First-principles data

crystal; space group; system; method; remark; result; measured
tetragonal LaRu2SiAs; I4mm; -; PET-OMAD-S (machine-learned potential); -; lowest optical phonon at the zone centre (negative if imaginary) 101.4 cm⁻¹; -
tetragonal Lu2Sc4Al2N; I4/mmm; -; r2SCAN+SOC; -; "density of states within about 0.4 eV of the Fermi level 0.816 states/eV per atom; energy of mixing from Sc6Al2N and Lu6Al2N in the Fm-3m structure 4.136 meV/atom"; -
tetragonal MnFe2Pt; I4/mmm; -; MACE-MPA-0 (machine-learned potential); "not the ground state; doubtful: it relaxed to a cell whose proportions differ from the given one's by over 8%"; lowest optical phonon at the zone centre (negative if imaginary) 148.2 cm⁻¹; -
cubic SrSnF6(001) surface; Fm-3m; t_film = 4.4 Å; SCAN+rVV10; doubtful: it includes the strain energy of another functional's geometry; surface energy 0.37 J/m2; -
monoclinic indium vanadate; C2/m; -; HSE06; -; "lattice constant a 10.29 Å; lattice constant b 9.426 Å; lattice constant c 7.042 Å"; a = 10.271, b = 9.403, c = 7.038 Å (powder X-ray diffraction, on the paper's own axes)
orthorhombic LaGaO3; Pnma; Cd substituting for Ga, 1 in 8; r2SCAN; -; "net spin moment of the cell 1 μB; largest spin moment on one atom 0.131 μB"; -
orthorhombic Sn3Ge5; Fmm2; substitutional Si impurity at the Ge site (site 2 of 3), sublattice concentration 1/20; r2SCAN; -; "lattice constant a 8.479 Å; lattice constant b 8.509 Å; lattice constant c 12.04 Å; mean distance from the doped site to its 4 nearest neighbours 2.539 Å; change in volume per atom -0.425 %"; -
hexagonal NbMnAs; P-62m; -; r2SCAN; "not the ground state; doubtful"; "shear modulus (Hill average) 63.55 GPa; Young's modulus (Hill average) 165.0 GPa; elastic constant C11 194.6 GPa; elastic constant C12 73.11 GPa; elastic constant C13 124.1 GPa; elastic constant C33 221.3 GPa"; -